DFT results

| Formula | Space group | Functional | Volume per atom [Å³ per atom] | experiment |
|---|---|---|---|---|
| InGa₂Te₃ | C2/m | r2SCAN+D3(BJ) | 32.2 | - |
| CaLaPd₄Ga₂ | P-6m2 | r²SCAN | 20.0 | - |
| HfZrSnS₆ | R3 | SevenNet-l3i5+D3(BJ) (machine-learned potential) | 22.1 | - |
| FeCo₄ | P-3m1 | r²SCAN | 11.0 | - |
| Ti₃Ir₂Ge₃ | P-62m | MACE-MPA-0 (machine-learned potential) | 16.0 | - |
| Pt₅Ni₇ | C2/m | GGA-PBEsol | 12.5 | - |
| Zr₄AuGa | P4/mcc | r²SCAN | 20.8 | - |
| Ir₃ZnGa₂ | P4/mmm | r²SCAN | 13.7 | - |
| C40 NbSi₂ | P6₂22 | GGA-PBEsol | 14.4 | volume 14.60 Å³/atom (diffraction) |
| L21 ZrNi₂Sn | - | SevenNet-l3i5 (machine-learned potential) | 15.7 | volume 15.45 Å³/atom (diffraction) |
| CdSnO₃ | R3c | MACE-MPA-0 (machine-learned potential) | 12.8 | - |
| WMo4S4Se6 | Cm | MACE-MPA-0+D3(BJ) (machine-learned potential) | 19.1 | - |